| crystal | symmetry | system | functional | result | expt. |
|---|---|---|---|---|---|
| magnesium silicon nitride | R3m | biaxially strained by +3% in the (0001) plane | DFT (PBE) | strain energy 21.53 meV/atom; mean in-plane normal stress in the tension-positive convention 9.929 GPa | - |
| HfZrSn2S8 | Pm | - | HSE06+D3(BJ)-ATM | calculated E_gap 1.65 eV | - |
| L12 scandium trialuminide | - | - | PET-OMat-S (machine-learned potential) | bulk modulus 83 GPa | bulk modulus = 91.5 GPa (L12 ordered cubic, 298 K) |
| PbTi2SnO6 | P4mm | biaxially strained by -1.5% in the (110) plane | PET-OMAD-S (machine-learned potential) | mean atomic volume 12.6 Å3/atom | - |